Crystal & Space group & Method & Enthalpy of formation [eV atom⁻¹] & lab value \\
\hline
Ce1 Ir2 & No. 227 & MACE-MPA-0 (a learned potential that was trained on PBE), at its own relaxed structure and not DFT's & -0.78 & - \\
phenakite-type Li₂MoO₄ & - & PBE0 & -2.20 & formation enthalpy -1520 kJ/mol, or -2.251 eV/atom (298.15 K, National Bureau of Standards evaluation of thermochemical measurements) \\